First-principles data

Within a learned potential (on structures that it relaxed and DFT didn't), rhombohedral Na$_2$SiTeO$_6$ [No. 146] (ion: Na, by: vacancy, directions: 1) is found to have a migration barrier for Na by vacancies along the easiest path, by a learned potential of 0.35 eV.
spinel cadmium chromium selenide was studied in r²SCAN, where its bulk modulus equals 73 GPa. In the lab, CdCr2Se4 (Fd-3m) shows a bulk modulus of 81 GPa (powder, 300 K, synchrotron XRD in helium).
cubic CdZn$_7$Se$_8$ [No. 216] was studied in HSE, where its formation energy equals -0.8 eV per atom.
Within r²SCAN, tetragonal Ni$_5$GaAs [No. 123] is found to have a shear modulus of 85 GPa and a Young's modulus of 222 GPa.
orthorhombic LiMo$_2$O$_4$ [No. 74] was studied in r2SCAN+U+rVV10, where its magnetic moment equals 0.0 μB per atom.
Within r2SCAN+U, monoclinic CaFe$_2$Si$_4$O$_{12}$ [No. 5] is found to have a bulk modulus of 120 GPa.
Within r2SCAN+rVV10, tetragonal V$_3$Te$_2$ [No. 139] is found to have a magnetic moment of 0.2 μB per atom.
Within a device simulation on DFT inputs, orthorhombic MgCdSe$_2$ [No. 31] (light: 450, lifetime: 1, gap: HSE06, bands: semilocal, hole mobility: 10) (remark: with an input set by hand) is found to have a mobility of holes in the cell of 10.0 cm²/(V s).
Fe5SiO8 [P21/c] was studied in r2SCAN+U, where its magnetic moment equals 0.0 μB per atom.
triclinic Bi$_2$FeGaO$_6$ [No. 1] was studied in the RPA on the spins' coupling (on r2SCAN+U's orbitals), where its lead of parallel spins by the RPA equals -70 meV per magnetic atom and its coupling across one anion by the RPA equals -34.9 meV.
Within optB86b-vdW, Nb5Se2 [I4/mmm] is found to have a volume of 19 Å³ per atom.
Within r²SCAN, the (010) surface plane of orthorhombic K$_2$NaAlP$_2$ [No. 72] is found to have a surface energy of 0.2 J/m².
tetragonal TiCoPt [No. 129] was studied in r²SCAN, where its shear modulus equals 57 GPa and its Young's modulus equals 155 GPa.
Within r²SCAN, rutile zinc fluoride [No. 136] is found to have a density of 4.96 g/cm³, an energy above competing phases of -2559 meV/atom and a cohesive energy of 3.67 eV/atom. Experiment gives it a density of 4.84 g/cm³ (tetragonal) and a cohesive energy of 3.63 eV per atom (heats of formation).
Within r²SCAN, monoclinic Ba$_2$CoNi$_4$Ge$_4$ [No. 12] is found to have a formation energy of -0.4 eV per atom.
monoclinic MgTi$_5$N$_6$ [No. 12] was studied in PBEsol+DMFT at 600 K, where its magnetic ions' share of the states at the poorer edge of the gap by DMFT, taken as 0 if there is no gap or a wide band sets it equals 0.00 %.